First-principles data

PBE+D3(BJ) predicts that a (110) film of Na2Te (about 8 Å thick) has an electron affinity χ of 2.71 eV.
rev-vdW-DF2 predicts that a 2D sheet of rhombohedral SnPS$_3$ (space group R$\bar{3}$) (1 layer) has an electron affinity χ of 4.27 eV.
HSE06@PBE predicts that a 2D sheet of monoclinic Bi$_3$SbTe$_6$ (space group Cm) (2 layers) has an electron affinity χ of 4.20 eV.
r2SCAN predicts that the (010) surface plane of monoclinic Al$_2$GeSiO$_7$ (space group Cm) (11.8 Å film) has an electron affinity χ of 3.86 eV.
PBEsol gives the (001) surface plane of tetragonal BaO$_2$ (6.8 Å film) an electron affinity χ of 2.12 eV.
HSE06 predicts that a (110)-oriented film of Cs$_2$WCl$_6$ (about 7 Å thick, with I for the outermost Cl) has an electron affinity χ of 4.49 eV.
PBEsol gives the (11$\bar{2}$0) surface plane of rhombohedral KNaI$_2$ (space group R$\bar{3}$m) (4.7 Å film) an electron affinity χ of 1.97 eV.
LDA gives the (010) surface plane of monoclinic AlBN$_2$ (space group Cm) (6.8 Å film) an electron affinity χ of 2.92 eV.
PBE gives the (010) surface plane of orthorhombic InGaAlAs$_3$ (space group Imm2) (8.3 Å film) an electron affinity χ of 3.93 eV.
LDA gives a 2D sheet of 3R-ZrCl$_2$ (space group R3m) (2 layers) an electron affinity χ of 3.30 eV.
PBEsol predicts that the (110) surface plane of zinc blende AlP (15.5 Å film) has an electron affinity χ of 4.62 eV.
PBE gives the (11-20) surface of CaCuAlSb2 (space group P3m1) (8.8 Å film) an electron affinity χ of 3.29 eV.
RPBE+D3 predicts that the (110) surface of cubic KBH4 (space group F-43m) (7.1 Å film) has an electron affinity χ of 1.44 eV.
HSEsol predicts that a 2D sheet of InS has an electron affinity χ of 4.19 eV.
PBE+D3(BJ) predicts that the (11$\bar{2}$0) surface plane of PbSb2O6-type CaSb$_2$O$_6$ (space group P$\bar{3}$1m) (5.3 Å film) has an electron affinity χ of 4.27 eV.
PBEsol predicts that the (100) surface plane of tetragonal HfTiO$_4$ (space group P$\bar{4}$2$_1$m) (9.4 Å film) has an electron affinity χ of 4.54 eV.
PBE gives the (0001) surface plane of alpha-quartz SiO$_2$ (space group P3$_1$21) (7.3 Å film) an electron affinity χ of 4.89 eV. As measured, SiO2 (phase not stated) has an electron affinity of 0.9 eV.
rSCAN predicts that the (100) surface plane of PbFCl-type PrOCl (space group P4/nmm) (4.0 Å film) has an electron affinity χ of 4.25 eV.
HSE06@PBE gives a 2D sheet of 2H-MoTe$_2$ (space group P6$_3$/mmc) (3 layers) an electron affinity χ of 3.62 eV. In experiments on MoTe2 (P63/mmc), the electron affinity is 4.14 eV (film, 5.6 nm, UPS valence edge combined with the Tauc gap).
HSE06@PBE gives the (10$\bar{1}$0) surface plane of trigonal Ca$_2$NH (space group P$\bar{3}$m1) (9.0 Å film) an electron affinity χ of 1.08 eV.
r2SCAN predicts that the (11-20) surface of InGa2AsSb2 (space group P3m1) (8.8 Å film) has an electron affinity χ of 3.93 eV.
PBEsol predicts that the (100) surface of RbGeCl3 (space group P21/m) (5.5 Å film) has an electron affinity χ of 2.47 eV.
PBE gives the (100) surface plane of orthorhombic K$_2$S$_3$ (space group Cmc2$_1$) (7.3 Å film) an electron affinity χ of 2.99 eV.
HSE03 gives P substituting for S (next to 1 Sn and 2 Zr) in a sheet of ZrSn$_2$S$_6$ (8.33% P) an electron affinity χ of 5.59 eV.
r2SCAN+D3(BJ)-ATM predicts that the (110) surface of ScInN2 (space group P4/mmm) (4.6 Å film) has an electron affinity χ of 3.55 eV.
LDA predicts that the (010) surface plane of monoclinic InGa$_4$P$_3$As$_2$ (space group Cm) (5.9 Å film) has an electron affinity χ of 5.02 eV.
HSE06 gives the (100) surface plane of theta-Al$_2$O$_3$ (11.6 Å film) an electron affinity χ of 2.24 eV. In experiments on Al2O3 (phase not stated), the electron affinity is 1 eV.
PBE gives the (110) surface plane of chalcopyrite CuInSe$_2$ (8.2 Å film) an electron affinity χ of 4.29 eV. As measured, CuInSe2 (chalcopyrite, I-42d) has an electron affinity of 4.7 eV.
LDA predicts that a 2D sheet of 1T-PtSSe (2 layers) (remark: doubtful) has an electron affinity χ of 5.57 eV.
PBE gives the (110) surface plane of tetragonal LiCuH$_2$ (space group I$\bar{4}$2d) (4.5 Å film) an electron affinity χ of 2.54 eV.
r2SCAN predicts that the (100) surface plane of tetragonal ZrOSe (space group P4/nmm) (9.1 Å film) has an electron affinity χ of 4.10 eV.
PBEsol predicts that the (11$\bar{2}$0) surface plane of rhombohedral In$_2$NAs (space group R3m) (7.7 Å film) has an electron affinity χ of 4.50 eV.